Computed values

DFT (PBEsol) predicts that Mg4CuS5 (Immm, orthorhombic) has a theoretical VBM–CBM gap of 0.00 eV.
r2SCAN meta-GGA gives InAl5P3Sb3 (P3m1, trigonal) ((0001)-plane biaxial strain: +1.6%) an a of 4.215 angstrom, a unit cell dimension c of 20.42 angstrom, a density of 3.740 g/cm3, a mean nearest-neighbour distance of 2.502 angstrom, a minimum first-shell distance around In of 2.555 angstrom and a longest In–X distance (X = first-shell neighbor) of 2.721 angstrom.
MN15-L predicts that gupeiite (Fe3Si) has an electronic density of states near the Fermi level (within about 0.2 eV) of 0.680 states/eV per atom, an average Fermi velocity of 4.377 10⁵ m/s, a spin polarisation of the electronic states near the Fermi level of -54.00 % and a largest on-site spin moment of 2.713 μB. As measured, it has an ordered moment of 1.2 μB (for Fe).
MACE-MPA-0 (machine-learned potential) predicts that TaW2BC (Pmc21, orthorhombic) has a formation energy of -0.03 eV atom⁻¹.
r²SCAN+D3(BJ) predicts that C6H8O4 (P1, triclinic) (pressurized to 4 GPa) (remark: doubtful: the cell's symmetry or starting geometry may have kept it from a lower structure) has a theoretical VBM–CBM gap of 3.41 eV.
SevenNet-0 (machine-learned potential) predicts that La2PbHfO6 (R3, rhombohedral) has a G_H of 32.29 GPa, an E_VRH of 86.50 GPa, a C11 of 176.3 GPa, a C12 of 109.2 GPa, a C13 of 62.13 GPa and a C33 of 83.59 GPa.
DFT-LDA predicts that Ti3Mo5 (P4/mmm) has an electronic density of states near the Fermi level (within about 0.2 eV) of 1.072 states/eV per atom.
r2SCAN meta-GGA gives GeS2 (I-42d) (-1% biaxial strain in the (100) plane) a volume per atom of 23.9 Å^3/atom. When unstrained GeS2 (I-42d) is measured, the volume is 22.88 Å³/atom (diffraction).
r²SCAN+rVV10 gives Ti5MoRh4 (P4/mmm, tetragonal) an electronic density of states near the Fermi level (within about 0.2 eV) of 0.836 states/eV per atom.
HSE06 hybrid DFT gives Na3Mn2AsO6 (C2/m, monoclinic) a volume per atom of 11.1 Å^3/atom.
HSE06 hybrid DFT predicts that MgGa6Al (P4/mmm, tetragonal) (pressurized to 10 GPa) has an electronic density of states near the Fermi level (within about 0.2 eV) of 0.288 states/eV per atom.
DFT (PBEsol) gives Ti5SnSi2 (I4/mcm, tetragonal) a volume per atom of 16.2 Å^3/atom.
DFT (PBEsol) predicts that HgSnSTe (P4/mmm, tetragonal) (pressurized to 2 GPa) has a volume per atom of 25.0 Å^3/atom.
HSE06 hybrid DFT predicts that NbTiMoS6 (P3m1) has an electronic density of states near the Fermi level (within about 0.2 eV) of 0.265 states/eV per atom.
PET-OMat-S (machine-learned potential) gives ordered Sn1.5Si1.5N4 (R3, rhombohedral) (remark: without LO-TO splitting) a maximum zone-center phonon frequency (no LO-TO splitting) of 920 cm^-1.
HSE06 hybrid DFT predicts that BaVF6 (R-3m, rhombohedral) has a formation energy of -3.56 eV atom⁻¹.
HSE06 hybrid DFT predicts that rhombohedral perovskite LaGaO3 (pressurized to 1.5 GPa) has a theoretical smallest direct gap of 5.718 eV. As measured, LaGaO3 (Pnma) at ambient pressure has a band gap of 4.4 eV.
DFT (PBEsol) predicts that Co2Pd3Fe (Pmm2) (-1.5% uniaxial strain along [001]) has an a of 2.655 angstrom, a b-axis length of 3.634 angstrom, a unit cell dimension c of 8.005 angstrom, a density of 10.60 g/cm3, a mean nearest-neighbour distance of 2.533 angstrom and a minimum first-shell distance around Co of 2.489 angstrom.
rev-vdW-DF2 predicts that Hf2MoSe4Te2 (P-6m2, hexagonal) has a theoretical VBM–CBM gap of 0.00 eV.
mTASK gives TiAlO3 (Pnma) a total magnetic moment per atom of 0.20 μ_B/atom.
rVV10 predicts that VW3Se5Te3 (P3m1) has a total magnetic moment per atom of 0.07 μ_B/atom.
r2SCAN meta-GGA predicts that Rb2Ag2HfTe4 (C2/m, monoclinic) ((001)-plane biaxial strain: +1%) has a volume per atom of 32.6 Å^3/atom.
r2SCAN meta-GGA gives Pt7In3 (C2/m) an electronic density of states near the Fermi level (within about 0.2 eV) of 0.518 states/eV per atom.
AM05 predicts that La2Mn3ZnSi4 (P-4m2, tetragonal) (ferromagnetic order) has a theoretical VBM–CBM gap of 0.00 eV.
SevenNet-0 (machine-learned potential) gives Cs2RhCl5 (P4/mmm, tetragonal) a lowest Γ-point phonon frequency excluding acoustic modes (imaginary reported as negative) of 35.82 cm^-1.
rVV10 gives Pb2GeBr6 (R-3m, rhombohedral) an electron band mass of 0.47 m_0.
DFT-LDA predicts that CO2 (R-3m, rhombohedral) (pressurized to 1.5 GPa) has a lowest photon energy hν with α ≥ 10 μm⁻¹ of 7.759 eV, an optical reflectance for 589 nm light of 5.604 %, an index of refraction n for 589 nm light of 1.620, an extinction coefficient k at 589 nm of 0.000, an index of refraction n for 193 nm light of 1.959 and an extinction coefficient k at 193 nm of 0.000. As measured, CO2 (solid, Pa-3) at ambient pressure has a refractive index of 1.41 (at 589 nm).
r²SCAN-L predicts that Ag2Cr3NbS8 (R-3m, rhombohedral) (++− spin pattern) has a total magnetic moment per atom of 0.21 μ_B/atom.
SCAN gives HfPdCoGa (F-43m, cubic) an electronic density of states near the Fermi level (within about 0.2 eV) of 0.264 states/eV per atom, an average Fermi velocity of 5.234 10⁵ m/s, a spin polarisation of the electronic states near the Fermi level of 44.92 % and a largest on-site spin moment of 1.677 μB.
r2SCAN meta-GGA predicts that LiVC2O6 (R-3) has a density of 3.218 g/cm3, a mean nearest-neighbour distance of 1.446 angstrom, an a of 4.618 angstrom, a unit cell dimension c of 14.91 angstrom and an average V-site bond length (6 nearest neighbors) of 2.023 angstrom.
DFT (PBEsol) gives Co2FeSi (Fm-3m, cubic) (+1.5% [111] uniaxial strain) an a of 5.560 angstrom, a density of 7.802 g/cm3, a mean nearest-neighbour distance of 2.397 angstrom, a minimum first-shell distance around Fe of 2.399 angstrom, a longest Fe–X distance (X = first-shell neighbor) of 2.433 angstrom and an average lateral strain of -0.352 %. When unstrained Co2FeSi (full-Heusler L2_1, Fm-3m) is measured, a = 5.66 Å.
HSE06+D3(BJ) gives TiMo2S8 (P-3m1, trigonal) (at the lattice parameters of ZrMo2S8) a theoretical VBM–CBM gap of 0.75 eV.